Computed values

Mg3TaPd4 [P4/mmm, no. 123]
functional: PET-OMat-S (machine-learned potential)
formation energy: -0.6 eV/atom

ScRh3 [P63/mmc, no. 194]
functional: HSE
formation energy: -0.8 eV/atom
measured: ScRh3 (Pm-3m): formation enthalpy -206.8 kJ/mol (powder, direct synthesis calorimetry)

BaCuSn2 [R-3m, no. 166]
functional: HSE
formation energy: -0.4 eV/atom

Ba4C3F [Pm-3m, no. 221]
functional: r²SCAN
formation energy: 0.1 eV/atom

BaTa2P2 [I4/mmm, no. 139]
functional: r²SCAN
formation energy: -0.9 eV/atom

CsMgAuSe2 [P2/c]
functional: r²SCAN
formation energy: -1.1 eV/atom

Hf8Co2MgAg [I4/mmm, no. 139]
functional: optPBE-vdW
formation energy: -0.2 eV/atom

Ca4NBiTe [Cmcm]
functional: SOGGA11
remark: doubtful: it includes the strain energy of another functional's geometry
formation energy: -1.2 eV/atom

Zr2AuCu [Cmmm]
functional: HSE
formation energy: -0.2 eV/atom

Hg3S2Se [Pmn21, no. 31]
functional: PET-OMAD-S (machine-learned potential)
formation energy: -0.2 eV/atom

NiPtPd8Bi2 [C2/m, no. 12]
functional: optB86b-vdW
formation energy: -0.1 eV/atom

SnSi5 [I-4m2, no. 119]
functional: LDA
formation energy: 0.1 eV/atom

YCoSi [P4/nmm, no. 129]
functional: GGA-PBEsol
formation energy: -0.8 eV/atom

Ge3S4Se2 [C2/m, no. 12]
functional: LDA
remark: doubtful: it includes the strain energy of another functional's geometry
formation energy: -0.3 eV/atom

Zn4S3Se [P3m1]
functional: PET-MAD-S 1.6 (machine-learned potential)
formation energy: -1.0 eV/atom

MgBe4S2Se3 [Imm2, no. 44]
functional: PET-MAD-S 1.6 (machine-learned potential)
formation energy: -1.1 eV/atom

ordered Cd0.25Hg0.25Zn0.5S [P-42m, no. 111]
functional: vdW-DF2
formation energy: -0.7 eV/atom

InAl2 [C2/m, no. 12]
functional: r²SCAN
formation energy: 0.2 eV/atom

KBaSb [P63/mmc, no. 194]
functional: GGA-PBEsol
formation energy: -0.8 eV/atom

Pb2Zn3S3Te2 [R3m]
functional: HSE
formation energy: -0.5 eV/atom

Ga4NAs2Sb [I-4, no. 82]
functional: r²SCAN
formation energy: -0.3 eV/atom

BSi2Bi [I-42d, no. 122]
functional: optB86b-vdW
remark: doubtful: it includes the strain energy of another functional's geometry
formation energy: 0.3 eV/atom

KLuSe2 [P-3m1, no. 164]
functional: GGA-PBEsol
formation energy: -1.7 eV/atom

Ta2Co [I4/mcm, no. 140]
functional: vdW-DF-C09
remark: doubtful: it includes the strain energy of another functional's geometry
formation energy: -0.3 eV/atom